Simulation summary

CuMg(OH)4 [P-1] | r2SCAN+U+rVV10 | calculated band gap 2.62 eV
CsZr2N3 [I4/mmm] | HSE | calculated band gap 1.91 eV
Ba2Zr6BCl17 [I4/m] | HSE | calculated band gap 1.74 eV
LaOI [I4/mmm] | HSE | calculated band gap 4.80 eV; vs experiment: LaOI (P4/nmm): optical gap 4.82 eV (powder, diffuse reflectance edge)
ordered In0.25Ga0.75As0.75P0.25 [Pmn2_1] | r2SCAN+rVV10 | calculated band gap 0.99 eV
RbNb3Mo2O14 [Imm2] | HSE | calculated band gap 2.56 eV
PrC12Br2 [Cmme] | r2SCAN+rVV10 (remark: 4f levels left out) | calculated band gap 0.00 eV
CaPbMgWO6 [Pc] | r2SCAN+rVV10 | calculated band gap 2.84 eV
Sc7Ga(AsO4)8 [C2/m] | G0W0 with spin-orbit coupling | calculated band gap 6.36 eV
BiAl(BO3)2 [R-3] | r2SCAN+rVV10 | calculated band gap 4.78 eV
Zn5Se4F2 [I4_1/amd] | HSE | calculated band gap 2.82 eV
Cs4Rb2MgV2O8Te [P-3m1] | an optimally tuned hybrid with spin-orbit coupling | calculated band gap 3.77 eV
MgBeTe2 [Pna2_1] | HSE | calculated band gap 3.24 eV
Cu2Mo4O13 [P-1] | HSE | calculated band gap 1.85 eV
willemite (Zn2SiO4) | HSE | calculated band gap 4.82 eV; vs experiment: band gap 5.4 eV (willemite)
Mg24PN15 [R-3] | r2SCANh | calculated band gap 2.50 eV
MgVO2 [R-3m] | HSE | calculated band gap 3.25 eV
MgAl4GeN6 [P2_1], start: r²SCAN | GW (G0W0@r2SCAN) | calculated band gap 5.39 eV
SbAsTe3 [P31c] | r2SCAN+rVV10 | calculated band gap 0.47 eV
LiLa2TaO6 [P2_1/c] | r²SCAN | calculated band gap 4.47 eV
FeIr4 [I4/m] | r²SCAN | calculated band gap 0.00 eV
NaLi10Ca4NbSi4S20 [I222] | DD-r2SCANH with spin-orbit coupling | calculated band gap 3.24 eV
Bi3SbSe6 [P2_1/m] | G0W0 with spin-orbit coupling | calculated band gap 1.02 eV
LiYZr11O23 [P1] | r²SCAN | calculated band gap 1.48 eV
GaZr4N3 [P6_3/mmc] | r²SCAN | calculated band gap 0.00 eV
Rb3GdMgHfO6 [C2] | HSE | calculated band gap 5.02 eV
Na4MgGa2SnO8 [P2/m] | HSE | calculated band gap 4.84 eV
Hg2OCl2 [P2_1/c] | HSE | calculated band gap 1.96 eV
NiGa2S4 [P-3m1] | HSE | calculated band gap 2.09 eV; vs experiment: band gap 1.6 eV (0 K, indirect absorption edge against temperature)
In3W2Se7 [P-6] | HSE | calculated band gap 1.64 eV
Mn5Co2N [Cmmm] | r²SCAN | calculated band gap 0.00 eV
SrTa2O4 [Pbcm] | HSE | calculated band gap 1.78 eV